First-principles data

[GW (G0W0 from r²SCAN)] alpha-CaH2: calculated energy gap = 5.3 eV
[HSE06 hybrid DFT] C5H13NO (P212121): calculated energy gap = 7.0 eV
[r2SCAN meta-GGA] tetragonal Ni2SnU2 (No. 127): calculated energy gap = 0.0 eV [measured: band gap 0 eV (a metal, no gap)]
[HSE06 hybrid DFT] trigonal F6LiNaTc (No. 163): calculated energy gap = 4.5 eV
[HSE06 hybrid DFT] Cu2AmO2(PO4)2 (C2/m): calculated energy gap = 2.7 eV
[HSE06 hybrid DFT] wurtzite MnO: calculated energy gap = 2.0 eV [measured: MnO (Fm-3m): band gap 3.6 eV (298 K)]
[HSE06 hybrid DFT] tetragonal Mg30MnO32Zn (No. 123): calculated energy gap = 4.3 eV
[HSE06 hybrid DFT] monoclinic FeO12P4 (No. 4): calculated energy gap = 1.4 eV
[HSE06 hybrid DFT] monoclinic C5H8N4O4 (No. 9): calculated energy gap = 4.9 eV
[HSE06 hybrid DFT] orthorhombic BO6Y3 (No. 36): calculated energy gap = 6.1 eV
[r2SCAN meta-GGA] tetragonal Pd2YZn2 (No. 139): calculated energy gap = 0.0 eV
[HSE06 hybrid DFT] monoclinic C6H18Si2Te (No. 15): calculated energy gap = 4.9 eV
[HSE06 hybrid DFT] monoclinic Ba3Co2O9Ru (No. 8): calculated energy gap = 2.6 eV
[r2SCAN meta-GGA] orthorhombic AlCrW (No. 62): calculated energy gap = 0.0 eV
[HSE06 hybrid DFT] tetragonal FeInO6Pt (No. 102): calculated energy gap = 0.8 eV
[r2SCAN meta-GGA] orthorhombic GeNi2Pt (No. 63): calculated energy gap = 0.0 eV
[HSE06 hybrid DFT] orthorhombic AsBa3Bi (No. 65): calculated energy gap = 0.1 eV
[r²SCAN+U] Sr2CoO4 (Pmmn): calculated energy gap = 0.0 eV
[HSE06 hybrid DFT] C10H14N2O2S (P-1): calculated energy gap = 4.8 eV
[HSE06 hybrid DFT] orthorhombic KLiPaSe3 (No. 63): calculated energy gap = 2.4 eV
[GW (G0W0 from r²SCAN)] monoclinic LaO12Y7 (No. 15): calculated energy gap = 6.0 eV
[HSE06 hybrid DFT] rhombohedral Cr3GaTe8V (No. 160): calculated energy gap = 0.0 eV
[HSE06 hybrid DFT] triclinic Cr2NiO24P6V3 (No. 1): calculated energy gap = 1.8 eV
[r2SCAN meta-GGA] orthorhombic Au5InPd6 (No. 65): calculated energy gap = 0.0 eV